ErGaO<sub>3</sub> in P6<sub>3</sub>cm was studied in r²SCAN, quasi-harmonic to first order, where its c-axis CTE at 300 K (r2SCAN) equals -0.1 ppm/°C.

rhombohedral samarium oxide fluoride was studied in r²SCAN, quasi-harmonic to first order, where its c-axis CTE at 300 K (r2SCAN) equals 14.1 ppm/°C.

Ba3GaN3 in P63/m was studied in r²SCAN, quasi-harmonic to first order, where its c-axis CTE at 300 K (r2SCAN) equals 16.0 ppm/°C.

9R-elemental silicon in R-3m was studied in r²SCAN, quasi-harmonic to first order, where its c-axis CTE at 300 K (r2SCAN) equals 3.0 ppm/°C. As measured, Si (Fd-3m) has a linear thermal expansion coefficient of 2.616 10⁻⁶/K (300 K, handbook value).